ordered YSc0.5Ga0.5N2 (space group C2/m, no. 12) by LAK -> conduction-band effective mass 0.34 m_e
Au3NiSn3 (space group R-3) by PET-OMat-S (machine-learned potential) (remark: without LO-TO splitting) -> highest optical phonon frequency at Γ 162 cm-1
wurtzite mercury selenide (space group P63mc, no. 186) by HSE12 (remark: doubtful: it includes the strain energy of another functional's geometry) -> energy relative to the rock-salt phase -234.5 meV/atom
WC-type tantalum carbide (space group P-6m2, no. 187) by DFT (r2SCAN) -> elastic Debye temperature θD 466.4 K [experiment: TaC (Fm-3m): Debye temperature 573 K (from elastic constants, per gram-atom of alloy)]
SrMg6Al2 (space group P4/mmm, no. 123), biaxial ε∥ = +1.5%, (001) plane by vdW-DF-cx (remark: doubtful) -> density of states within about 0.2 eV of the Fermi energy 0.390 states/eV per atom, E_strain 1.805 meV/atom
Sc5GaAs6 (space group P4/mmm, no. 123) by DFT (r2SCAN) -> cell volume per atom 20.6 A^3/atom
Ca2AlSbO6 (space group Fm-3m) by MACE-MPA-0 (machine-learned potential) -> B0 162 GPa
NbCr8 (space group I4/mmm) by PET-OMat-S (machine-learned potential) -> cell volume per atom 12.3 A^3/atom
KBa2O6I (space group Fm-3m, no. 225) by hybrid DFT (HSE06) -> conduction-band effective mass 0.47 m_e
Mg4Hg2S5Se (space group P3m1, no. 156) by DFT (r2SCAN) -> ΔEf -1.16 eV atom⁻¹
Cd4ZnS5 (space group I-4m2) by DFT (PBEsol) -> elastic Debye temperature θD 238.4 K
Cs2FeBrF6 (space group I4/mmm), +2.4% uniaxial strain along [110] by LDA+U -> magnetization M 0.50 μB per atom
ordered In0.5Ga0.5F3 (space group R-3, no. 148) by DFT (r2SCAN) -> C33 105.7 GPa, C44 56.58 GPa, VRH Poisson's ratio 0.128, longitudinal wave speed cL in a polycrystal 4.040 km/s, transverse elastic wave velocity in the polycrystal 2.638 km/s, elastic Debye temperature θD 366.9 K
L21 MnCo2Al by DFT (LDA) -> density of states within about 0.2 eV of the Fermi energy 0.527 states/eV per atom, mean carrier speed at the Fermi energy 1.497 10⁵ m/s, spin polarization around the Fermi energy 87.48 %, largest on-site spin moment 2.518 μB
TiVCr (space group Imma) by RPA@r2SCAN -> ΔEf 0.21 eV atom⁻¹
MgTaBi (space group P4/nmm, no. 129) by SG4 -> cell volume per atom 22.0 A^3/atom
KMnSb (space group P4/nmm) by DD-r2SCANH -> computed Eg 1.73 eV
SbSe2 (space group C2/m, no. 12), biaxial ε∥ = -2%, (001) plane by GW (G0W0 from r2SCAN) -> computed Eg 1.21 eV
delta′-dititanium nitride, -1.2% [001] uniaxial strain by DFT (PBEsol) -> computed Eg 0.00 eV
Pt16BiP (space group C2/m, no. 12) by hybrid DFT (HSE06) -> cell volume per atom 15.7 A^3/atom
alpha-MoO3 (space group Pnma) by r2SCAN+rVV10 -> cell volume per atom 12.3 A^3/atom [experiment: volume 12.69 Å³/atom (diffraction)]
MgHgPb2P4 (space group I-4) by DFT (PBEsol) -> cell volume per atom 26.4 A^3/atom
Sr4RhAg3 (space group R-3m, no. 166), lattice fixed to that of Ca4RhAg3 by DFT (PBEsol) -> B0 74 GPa
La2Ni2Ag (space group Cmmm) by DFT (PBEsol) -> density of states within about 0.2 eV of the Fermi energy 0.776 states/eV per atom
Co3PtNi4 (space group P4/mmm, no. 123) by DFT (r2SCAN) -> ΔEf 0.00 eV atom⁻¹
L12 Fe3Ga, -0.75% [111] uniaxial strain by DFT (LDA) -> cell volume per atom 11.1 A^3/atom [experiment: unstrained Fe3Ga (Pm-3m): volume 12.45 Å³/atom (diffraction)]
NbCo6Al5 (space group Cmmm) by hybrid DFT (HSE06) (remark: doubtful) -> cell volume per atom 12.2 A^3/atom
K3SF (space group Pm-3m) by HSE06@PBE -> computed Eg 3.49 eV
Cu2HgGeSeTe3 (space group Cm), on the lattice of Cu2HgGeSTe3 by hybrid DFT (HSE06) (remark: doubtful) -> computed Eg 0.33 eV
GeTiO4 (space group C2, no. 5), lattice fixed to that of GeSiO4 by DFT (PBEsol) -> average distance from the Ti site to its 4 nearest neighbors 1.803 Å
Pb4CdSeTe4 (space group I4/mmm, no. 139) by DFT (r2SCAN) -> cell parameter a 4.581 Å, unit-cell parameter c 31.49 Å, density ρ 7.691 g/cm3, average nearest-neighbour interatomic distance 2.990 Å
Hf4NiGaN2 (space group P-6m2, no. 187) by DFT (r2SCAN) -> density of states within about 0.2 eV of the Fermi energy 0.597 states/eV per atom